rock-salt MgS(001) surface, 7.8-Å-thick slab; DFT (PBEsol); calculated direct band gap 3.195 eV
SnPt₂S₆ [C2/m, No. 12]; PET-OMAD-S+D3(BJ) (machine-learned potential) (remark: doubtful: it relaxed to a cell whose proportions differ from the given one's by over 8%); VRH shear modulus G 27.43 GPa; E_Hill 70.08 GPa; VRH Poisson's ratio 0.277
PdNiGe₂ [P2₁/m, No. 11]; PET-OMat-S (machine-learned potential) (remark: without LO-TO splitting); ω_max(Γ) 246 cm-1
BiSbS₃, lead substitutional on bismuth in a sheet, sublattice concentration 1/4; LAK (remark: doubtful: it includes the strain energy of another functional's geometry); substitution energy 0.22 eV
Sr₂ZrTiO₆(100) surface [I4/m, No. 87], 11.1-Å-thick slab; r2SCAN+D3(BJ)-ATM; ionization energy 6.38 eV
Janus PtSSe [P3m1, No. 156], sheet, 2-layer slab; PBE+D3(BJ); cleavage energy 0.71 J m-2
Hg₆SSe₂Te₃ [P3m1, No. 156], neutral sulfur antisite on the selenium site (site 2 of 2), periodic cell with 36 atoms; hybrid DFT (HSE06); calculated HOMO-LUMO gap 0.000 eV
Pt2GeSi [P21/m], (010) surface, 5.5 Å film; DFT (PBE) (remark: doubtful); DOS at the Fermi level 0.447 states/eV per atom
Al₃GaO₆ [R3, No. 146]; PBE0@PBE; calculated widest DOS gap near the Fermi level E_F 7.056 eV; calculated HOMO-LUMO gap 7.056 eV; vs expt.: Al3GaO6 (alloy, R-3c): band gap 7.88 eV (film, XPS energy-loss onset)
SnPb2CGe2 [C2]; DFT (LDA); calculated band gap 0.00 eV
VNiF [R3m, No. 160]; revPBE (remark: doubtful: it includes the strain energy of another functional's geometry); formation energy from the elements -0.90 eV/atom
CaMg2Bi2 [P-3m1], (11-20) surface, 4.7 Å film; HSE06@PBE; electron affinity χ 3.07 eV
beta-InSe [P6₃/mmc, No. 194], sheet, 2-layer slab; PBEsol+D3; ionization energy 5.61 eV
TiO(11-20) surface [P-6m2, No. 187], 4.2-Å-thick slab; DFT (PBEsol); average nearest-neighbor distance ⟨d_NN⟩ 2.032 angstrom; vertical distance between the film's topmost and bottommost nuclei 2.670 angstrom; shortest interatomic distance 1.997 angstrom
GeSiO₄ [P2₁, No. 4]; MACE-MPA-0 (machine-learned potential); average volume per atom 15.9 A^3/atom
Ba₂ZrTiO₆ [Fm-3m, No. 225], neutral barium monovacancy, periodic cell with 30 atoms; LDA+U (remark: doubtful: the moment doesn't fit the electron count, so bands are partly filled on this k-mesh); total magnetic moment per cell 0.833 Bohr magnetons; maximum site-projected spin moment 0.095 Bohr magnetons